When NiAgCu6 (#10) is calculated with r2SCAN+rVV10, the volume is 11.9 Å³/atom.
When ordered Hf0.5Zr0.5O2 (#59) is calculated with LAK, the theoretical smallest direct gap is 4.923 eV.
When MnTe (F-43m) (-1.5% biaxial strain in the (111) plane) is calculated with DFT (r2SCAN), the magnetic moment is 2.50 μB/atom.
We ran DFT-PBEsol on PdAuAg2Ga6 (#3) and found that its reflectance at 589 nm is 75.14 %, its refractive index at 589 nm is 2.169, its extinction coefficient at 589 nm is 4.985, its refractive index at 193 nm is 0.776 and its extinction coefficient at 193 nm is 1.883.
When BaAsTe2F (#12) is calculated with rVV10, the lowest optical phonon at the zone centre (negative if imaginary) is -43.71 cm⁻¹.
We ran RPA@r2SCAN on AlB3N3P (#38) and found that its formation energy is -0.36 eV/atom.
When SnPb4Se5 (#166) (under uniaxial strain of +2.4% in the [1-100] direction) is calculated with PET-MAD-S 1.6 (machine-learned potential), the energy relative to the unstrained cell is 2.084 meV/atom and the uniaxial stress, positive in tension is 1.006 GPa.
We ran DFT (r2SCAN) on MoCu2 (#139) and found that its formation energy is 0.19 eV/atom.
We ran DFT (r2SCAN) on Ti2Mo5 (#12) and found that its density is 8.721 g/cm³, its mean distance to the nearest neighbour is 2.688 Å, its lattice constant a is 10.04 Å, its lattice constant b is 3.145 Å, its lattice constant c is 7.006 Å and its β of the conventional cell is 97.88 °.
In the lab, NbCo2Al (Fm-3m) shows a saturation moment per atom of 0.338 μB (at 4.2 or 5 K). When Heusler NbCo2Al is calculated with vdW-DF-cx, the magnetic moment is 0.50 μB/atom.
When CuAg7 (#225) (+2% equibiaxial strain in (100)) is calculated with GFN1-xTB (tight binding), the volume is 18.7 Å³/atom.
When Sc2Au2Cd3 (#166) (-3.6% equibiaxial strain in (0001)) is calculated with PET-MAD-S 1.6 (machine-learned potential), the volume is 19.8 Å³/atom.
When In2B3N4As (#44) is calculated with N12 (remark: doubtful: the k-mesh, or the interpolation on it, may be too coarse), the density of states within about 0.2 eV of the Fermi level is 0.209 states/eV per atom.
In experiments on AgBiTe2 (P-3m1), the volume is 29.89 Å³/atom (diffraction). When AgBiTe2 (#122) is calculated with PET-OMat-S (machine-learned potential), the volume is 39.2 Å³/atom.
When Ba3SrRh2O9 (#164) (at 6 GPa) is calculated with DFT (r2SCAN), the theoretical band gap is 0.00 eV.
We ran DFT-PBEsol on CsLiZrF6 (#149) and found that its theoretical band gap is 7.01 eV.